Calculations on SrCaMgN₆C₆O₆ [R3] with HISS yield a hole effective mass m_h* harmonically averaged over directions of 2.479 m_e, a shear modulus (VRH average) of 40.24 GPa, an isotropic Young's modulus in the Voigt–Reuss–Hill (VRH) scheme of 102.2 GPa, a highest zone-center phonon frequency of the computed cell of 1660 cm^-1, an energy relative to the composition-weighted average of Ca₂MgN₆C₆O₆ and Sr₂MgN₆C₆O₆ in their R-3 forms of 2.079 meV per atom and a Poisson's ratio (Hill) of 0.270.
With PBEsol+DMFT, we obtain for BaNbAuAs₂ [I-4m2] a calculated E_g of 0.0 eV.
Calculations on Ca₂Co₃Au [R-3m] with DFT (r2SCAN) yield an E_form of -0.1 eV atom⁻¹.
Calculations on Al₂GeS [I-42d] ((110) biaxial strain, ε = -1.5%) with DFT (r2SCAN) yield an energy difference ΔE with respect to the unstrained lattice of 4.679 meV per atom and an average in-plane stress (tensile positive) of -2.312 GPa.
With SevenNet-0 (machine-learned potential), we obtain for BaHfAs₂ [R-3m] a K_0 of 58 GPa.
Calculations on Pb2SrS3 [P-3m1] with MS2 yield a calculated minimum direct band gap of 1.328 eV.
With DFT (PBEsol), we obtain for Sc₆Au₄AlIn [I4/mmm] an E_form of -0.7 eV atom⁻¹.
Calculations on CoB [P6₃/mmc] (in the IrB lattice) with MS-PBEl (remark: doubtful) yield an electronic DOS in a window of about ±0.2 eV centered on the Fermi energy of 0.355 states/eV per atom, an average Fermi velocity of 2.620 10⁵ m/s and a max. atomic spin moment m_s of 0.005 Bohr magnetons.
Calculations on B2 TiCo [Pm-3m] ((110) biaxial strain, ε = +1%) with DFT (r2SCAN) yield a net magnetization of 0.4 μB/atom.
With DFT (LDA), we obtain for InPO₂ [R-3m] (remark: without LO-TO splitting) a highest Γ-point phonon frequency of 464 cm^-1.
With DFT (r2SCAN), we obtain for K2VBr3F [Immm] (remark: not the ground state) a max. atomic spin moment m_s of 2.387 Bohr magnetons.
With DFT (LDA), we obtain for YNiAs [P-6m2] an E_form of -1.1 eV atom⁻¹.
With mBEEF, we obtain for tetragonal perovskite SrRuO₃ [I4/mcm] (+2% uniaxial strain parallel to [001]) an electronic DOS in a window of about ±0.2 eV centered on the Fermi energy of 0.245 states/eV per atom, a spin polarization near the Fermi level of -95.55 %, a max. atomic spin moment m_s of 1.408 Bohr magnetons, an energy difference ΔE with respect to the unstrained lattice of 3.093 meV per atom and a stress along the uniaxial loading direction (positive for tension) of 4.190 GPa. In the lab, unstrained SrRuO3 (Pnma) shows an ordered moment of 1.4 μB (for Ru, neutron powder diffraction).
Calculations on Pt₂CuAl [Cmmm] with hybrid DFT (HSE06) (remark: without LO-TO splitting) yield a highest Γ-point phonon frequency of 264 cm^-1.
Calculations on Ru2PdPtO8 [Immm] with SevenNet-0 (machine-learned potential) yield a Θ_D (elastic) of 390.7 K.
Calculations on Ni₂AuCd [P4/mmm] (+1% strain along [100], no Poisson relaxation) with hybrid DFT (HSE06) yield an electronic DOS in a window of about ±0.2 eV centered on the Fermi energy of 0.356 states/eV per atom, an average Fermi velocity of 6.690 10⁵ m/s, an energy difference ΔE with respect to the unstrained lattice of 0.916 meV per atom and a stress along the uniaxial loading direction (positive for tension) of 2.085 GPa.